crystal & space group & system & theory & result & experiment \\
\hline
Ag2Ga2SSe3 & C2 & -0.8% biaxial strain in the (001) plane & LDA & V/N 23 Å³/atom & - \\
tetragonal CoTi4P & I422 & - & PET-OMat-S (machine-learned potential) & V/N 15 Å³/atom & - \\
tetragonal Zn2BeMgO4 & I-42m & - & r2SCAN+rVV10 & formation energy from the elements -2.3 eV atom⁻¹ & - \\
trigonal Ga3PdSc2 & P3m1 & - & HISS & calculated E_gap 0.0 eV & - \\
hexagonal ordered Ba2.5Ca0.5SrTa2O9 & P-6 & - & PBEsol & ⟨ε_∞⟩ 3.980; isotropically averaged refractive index n(λ → ∞) 1.995; refractive index difference n_e − n_o -0.108 & - \\
monoclinic InRhBr6 & C2 & - & HSE06+D3 & calculated E_gap 3.0 eV & - \\
Sr2OI2 & Ibam & - & SevenNet-l3i5+D3(BJ) (machine-learned potential) & V/N 31 Å³/atom & volume = 31.09 Å³/atom (173 K, diffraction) \\
tetragonal NiSrSi & P4/nmm & - & HSE06 & formation energy from the elements -0.5 eV atom⁻¹ & - \\